Calculated properties

r²SCAN predicts that LuNi3B2 in P6/mmm has a shear modulus of 106.5 GPa and a Young's modulus of 274 GPa.

r²SCAN predicts that rubidium tantalate in Cmcm has a volume of 15.2 Å³ per atom. Experiment gives RbTaO3 (C2/m) a volume of 16.53 Å³/atom (diffraction).

r²SCAN+rVV10 gives K1 Lu1 Te2 in P63/mmc a volume of 34.1 Å³ per atom.

HSE06+D3 gives Be2 Cu3 I7 in C2 (no spin) a calculated least direct gap of 3.78 eV and a density of 5.51 g/cm³.